Formula	Symmetry	Theory	Remark	Volume per atom [Å³/atom]	experiment
A15 V3Ge	No. 223	PBE0	-	13.3	volume = 13.48 Å³/atom (diffraction)
full-Heusler Co2MnSn	-	vdW-DF-cx	-	12.9	volume = 13.57 Å³/atom (diffraction)
ytterbium (Yb)	No. 225	DFT (LDA)	-	29.7	Yb (P63/mmc): volume = 41.63 Å³/atom (diffraction)
Er2CdS4	No. 227	HSE06+D3	-	23.9	volume = 24.42 Å³/atom (diffraction)
disodium peroxide (Na2O2)	No. 189	LAK	-	11.9	volume = 12.48 Å³/atom (diffraction)
Bi4Si3O12	I-43d	DFT (r2SCAN)	-	14.4	volume = 14.32 Å³/atom (diffraction)
RhGa3	No. 136	optB86b-vdW	-	17.6	RhGa3 (Cmc21): volume = 15.56 Å³/atom (diffraction)
KIn(TeO3)2	No. 62	revPBE+D3	-	16.2	volume = 16.01 Å³/atom (298 K, diffraction)
Gd4GaSbS9	No. 41	DFT (r2SCAN)	-	22.5	volume = 22.16 Å³/atom (293 K, diffraction)
Mg3Sb2	P-3m1	revPBE+D3	-	24.7	volume = 26.18 Å³/atom (diffraction)
L12 Zr3Al	-	DFT (LDA)	-	19.7	volume = 21.18 Å³/atom (diffraction)
CsGdZnTe3	No. 63	r²SCAN+D3	-	36.1	volume = 35.98 Å³/atom (153 K, diffraction)
antifluorite disodium selenide	-	AM05	-	26.5	volume = 26.31 Å³/atom (diffraction)
Cs2Ag2TiS4	No. 132	DFT (LDA)	-	25.2	volume = 27.35 Å³/atom (153 K, diffraction)
Ba4B11O20F	No. 36	r²SCAN+rVV10	-	11.9	volume = 12.04 Å³/atom (296 K, diffraction)
wurtzite-derived Zn2PN3	-	revTPSS	-	10.5	-
rubidium hexafluorozirconate (Rb2ZrF6)	No. 164	rev-vdW-DF2	-	17.3	volume = 17.60 Å³/atom (diffraction)
Co3Al2Si3O12 garnet	-	optB86b-vdW	-	9.4	volume = 9.40 Å³/atom (diffraction)
KAg2SbS4	No. 121	optB86b-vdW	-	24.9	volume = 25.01 Å³/atom (diffraction)
LiI	Fm-3m	BLYP	-	29.5	volume = 27.00 Å³/atom (diffraction)
gallium monophosphide (GaP)	-	hybrid DFT (HSE06)	-	20.4	volume = 20.24 Å³/atom (diffraction)
tantalum(V) chloride (TaCl5)	No. 12	DFT-PBE	it relaxed far from the starting structure	36.0	volume = 26.38 Å³/atom (193 K, diffraction)
double perovskite barium magnesium tungstate	No. 225	vdW-DF2	-	14.3	volume = 13.35 Å³/atom (diffraction)
AlCl3	C2/m	optB86b-vdW	-	22.2	volume = 22.09 Å³/atom (diffraction)